formula, symmetry, case, functional, remark, result, experimental value
tetragonal YTa₃V₂Fe₁₂, "I4̄m2, #119", -, r2SCAN, -, modulus of rigidity (G) 77 GPa; E 195 GPa, -
PbBe(CO3)2, C2, -, HSE06, -, volume 13.0 Å³ per atom, -
monoclinic In₂Sn₃Si₂, "Pm, #6", -, r2SCAN, -, ΔEf 0.08 eV atom⁻¹, -
cubic Co₇Ni, "Fm3̄m, #225", -, r2SCAN, -, ΔEf 0.01 eV atom⁻¹, -
CaIn2O2, P21/c, -, r2SCAN, -, ΔEf -1.86 eV atom⁻¹, -
monoclinic BaCuFeF₆, "P2₁/c, #14", -, r2SCAN+U, the magnetic order is undecided, max. atomic moment 3.55 Bohr magnetons; magnetisation μ0M 0.00 T; ferromagnetic stabilization energy relative to the lowest competing magnetic order 0.0 meV per magnetic atom, -
rhombohedral K₄Cr₄Te₇Se, "R3m, #160", -, r2SCAN+rVV10, -, bulk modulus 40 GPa, -
trigonal Na₃PbTi₂(CN₂)₆, "P3̄1m, #162", (112̄0) slab, r2SCAN, -, surface formation energy 0.23 J m-2, -
TlAgHg2Te4, I-42m, (001) surface, r2SCAN+rVV10, -, surface formation energy 0.23 J m-2, -
TiNb2MoAs4, Pm, -, r2SCAN, -, calculated density 7.51 g/cc; decomposition energy ΔEd (compound minus competing phases) 49 meV per atom; cohesive energy 5.02 eV atom⁻¹; D(EF) 0.35 per eV per atom, -
cubic ScNi₃H, "Pm3̄m, #221", -, r2SCAN, -, ΔEf -0.34 eV atom⁻¹, -
Ga2SiO3, P21, -, r2SCAN, -, decomposition energy ΔEd (compound minus competing phases) 62 meV per atom, -
orthorhombic Ti₄OsCu, "Cmmm, #65", -, HSE06+D3, -, calculated density 8.61 g/cc, -
monoclinic Ta₃Te, "C2/m, #12", NSP calculation, r2SCAN, -, calculated band gap 0.00 eV, -
tetragonal CuSb, "P4/nmm, #129", NSP calculation, r2SCAN+rVV10, -, volume 21.3 Å³ per atom, -
monoclinic Cu₃GeO₅, "P2/c, #13", -, r2SCAN, -, max. atomic moment 0.64 Bohr magnetons; magnetisation μ0M 0.00 T; ferromagnetic stabilization energy relative to the lowest competing magnetic order -34 meV per magnetic atom, -
orthorhombic Au₂RuO₅, "Pnnm, #58", -, r2SCAN, -, volume 13.6 Å³ per atom, -
Sr5V3O12F, P63/m, -, G0W0@r2SCAN, -, "minimum over k of Ec(k) − Ev(k) in r2SCAN-based G0W0 6.86 eV; Eg,dir − Eg (G0W0 on r2SCAN) 0.00 eV", -
monoclinic Mn₄ZnGa₃, "C2, #5", -, r2SCAN, -, ΔEf -0.05 eV atom⁻¹, -
monoclinic Ba₂Sb₂Te₅, "P2₁/c, #14", NSP calculation, HSEsol, -, ΔEf -0.96 eV atom⁻¹, -
orthorhombic Te₁₀S₂O₁₁, "Pmn2₁, #31", NSP calculation, r2SCAN+rVV10, -, ΔEf -0.81 eV atom⁻¹, -
monoclinic Ge₂MoO₇, "P2₁, #4", -, r2SCAN+rVV10, -, calculated band gap 1.63 eV, -
La2MgPtSe5, P21, -, r2SCAN+rVV10, -, volume 24.3 Å³ per atom, -
tetragonal MnFe₃PtB₄, "P4₂mc, #105", (113) slab, r2SCAN, -, surface formation energy 2.09 J m-2, -
La2LuB3N6, P-1, -, HSE06, -, "calculated smallest direct band-gap energy Eg,dir 3.45 eV", -
monoclinic SrMnSi₂O₆, "C2/c, #15", -, r2SCAN+U, -, calculated density 4.04 g/cc, -
Sn2VO4F, P21/c, -, r2SCAN+rVV10, -, ΔEf -2.11 eV atom⁻¹, -
monoclinic Y₂Cr₂C₃, "C2/m, #12", -, r2SCAN, -, bulk modulus 131 GPa, -
monoclinic LiLa₂TaO₆, "P2₁/c, #14", start: HSE06, GW (G0W0@HSE06), -, calculated band gap 6.61 eV, -
cubic distrontium germanide, "Fm3̄m, #225", -, r2SCAN, -, volume 37.2 Å³ per atom, Sr2Ge (Pnma): volume 33.67 Å³/atom (diffraction)
orthorhombic PdGeO₄, "Cmmm, #65", (310) slab, r2SCAN, -, surface formation energy 1.45 J m-2, -
cubic NiP2, Pa-3, -, r2SCAN, -, bulk modulus 157 GPa, -